Q: What does r²SCAN give for the orthorhombic GdMoB₄(110) surface (Pbam, no. 55)?
A: The work function is 3.54 eV.

Task: estimate the r²SCAN result for Hf2TcPt (Fm-3m).
Answer: formation energy -0.82 eV/atom

Q: What does r²SCAN give for a neutral Nb vacancy defect (Vac_Nb) in tetragonal CaNb₂Ir₂ (I4/mmm, no. 139)?
A: The change of the net moment by a vacancy is 0.00 μB.

Task: estimate the r2SCAN+rVV10 result for the hexagonal ordered Hf₀.₂₅Ti₀.₇₅(112̄0) surface (P6/mmm, no. 191).
Answer: surface energy 2.28 J/m2

Task: estimate the r²SCAN result for the orthorhombic YNi₄Pt(221) surface (Cmmm, no. 65).
Answer: work function 3.99 eV

Task: estimate the r²SCAN result for orthorhombic Pr₂Tb₃Si₄ (Pnma, no. 62) (remark: 4f moments left out).
Answer: largest atomic moment 0.14 μB, magnetisation 0.07 T, size of the spin polarisation at Fermi level 32 % and lead of parallel spins over the best other order 6 meV per magnetic atom

Task: estimate the HSEsol result for monoclinic Li₂₄Nb₇WO₃₂ (Cm, no. 8) (remark: the magnetic order is undecided).
Answer: largest atomic moment 0.35 μB and magnetisation 0.02 T

Task: estimate the r2SCAN+rVV10 result for rhombohedral TaNb₂VSe₈ (R3m, no. 160).
Answer: elongation of the equilibrium shape 1, flatness of the equilibrium shape 4.41, share of the equilibrium shape on its main form of face 54 %, mean surface energy of the equilibrium shape 0.40 J/m² and formation energy of a 5 nm particle -0.845 eV per atom

Task: estimate the r2SCAN+U+rVV10 result for the 2H-silver cobalt oxide(101̄0) surface (P6₃/mmc, no. 194) (no spin).
Answer: surface energy 1.60 J/m2

Q: What does GGA-PBEsol give for F in dilute solid solution in rhombohedral Ga₂Hf₅N₃ (R3̄m, no. 166)?
A: The heat of solution of F on N's site is -1.77 eV, the heat of solution of F on N's site at saturation is 2.76 eV and the change of volume by one atom of F on N's site is 4.1 Å³.

Task: estimate the r²SCAN result for the tetragonal AcGe₂(112) surface (I4₁/amd, no. 141).
Answer: work function 3.57 eV

Task: estimate the r²SCAN result for Sr2NiScPO3 (P4/nmm).
Answer: magnetic moment 0.00 μB/atom

Q: What does r²SCAN give for the monoclinic YAl₇N₈(001) surface (Cm, no. 8)?
A: The surface energy is 1.66 J/m2.

Q: What does the study of adsorption in BEEF-vdW (on RPBE's structures) give for the orthorhombic Sr₃Cu₂Ge₃(010) surface (Cmcm, no. 63)?
A: The spread of the adsorption energy of H over BEEF-vdW's ensemble is 0.08 eV.

Task: estimate the r²SCAN result for the orthorhombic Lu₇Bi₈ScO₃₂(110) surface (I222, no. 23) (remark: may be polar).
Answer: surface energy 1.16 J/m2

Q: What does r²SCAN give for α-zinc pyrovanadate?
A: The shear modulus is 32 GPa and the Young's modulus is 81 GPa.

Task: estimate the r²SCAN result for the orthorhombic yttrium nickelate(112̄) surface.
Answer: surface energy 1.46 J/m2

Task: estimate the r2SCAN+rVV10 result for In15CrSe16S8 (Cm).
Answer: shear modulus 8 GPa and Young's modulus 21 GPa

Q: What does r²SCAN give for CsVTe2 (C2/c) (remark: the magnetic order is undecided)?
A: The largest atomic moment is 1.98 μB, the magnetisation is 0.14 T and the lead of parallel spins over the best other order is 1 meV per magnetic atom.

Task: estimate the r²SCAN result for a H interstitial defect (Hᵢ) in orthorhombic HfZr₃N (Pmn2₁, no. 31).
Answer: binding energy of one added H atom 0.93 eV, volume that one added H atom takes up 1.3 Å³ and change of the cell's net moment with one H atom added 0.00 μB

Q: What does r2SCAN+rVV10 give for orthorhombic AgInTeS (I2₁2₁2₁, no. 24)?
A: The formation energy is -0.41 eV/atom.

Task: estimate the r²SCAN result for a B interstitial defect (Bᵢ) in orthorhombic SrNbO₃.
Answer: change of the cell's net moment with one B atom added 0.00 μB

Task: estimate the r²SCAN result for the orthorhombic ScZr₂Sn(110) surface (Cmcm, no. 63).
Answer: surface energy 1.41 J/m2

Q: What does r²SCAN give for double perovskite barium magnesium tungstate (Fm3̄m, no. 225)?
A: The volume is 13.3 Å³/atom.
Measurements on Ba2MgWO6 (Fm-3m) find a volume of 13.35 Å³/atom (diffraction).

Q: What does r2SCAN+U give for schafarzikite (FeSb₂O₄)?
A: The free energy of adsorbed OH is 0.46 eV, the overpotential of oxygen evolution is 1.25 V, the free energy of the step from OH to O is 0.89 eV and the distance from 1.6 eV of the free energy of the step from OH to O is 0.71 eV.

Q: What does r2SCAN+rVV10 give for the (112) surface of Cu2CdSnTe4 (I-42m) (remark: may be polar)?
A: The surface energy is 0.48 J/m2.

Q: What does r2SCAN+rVV10 give for the tetragonal Al₂BiAs(211) surface (I4̄2d, no. 122)?
A: The surface energy is 0.80 J/m2.

Task: estimate the r²SCAN result for the monoclinic Fe₅Ni₂ZnSb₁₆(001) surface (P2/m, no. 10).
Answer: surface energy 0.68 J/m2

Task: estimate the r2SCAN+rVV10 result for orthorhombic Th₅AsSe₄ (Immm, no. 71) (remark: 99% if the elements aren't told apart).
Answer: share of the equilibrium shape on its main form of face 66 %

Task: estimate the r2SCAN+rVV10 result for KSn3As3 (Pnma).
Answer: bulk modulus 23 GPa

Q: What does r²SCAN give for the triclinic Cu₃Mo₂O₉(110) surface (P1̄, no. 2)?
A: The surface energy is 0.44 J/m2.

Q: What does r²SCAN give for triclinic FeCo₄Ni₇ (P1̄, no. 2)?
A: The bulk modulus is 215 GPa.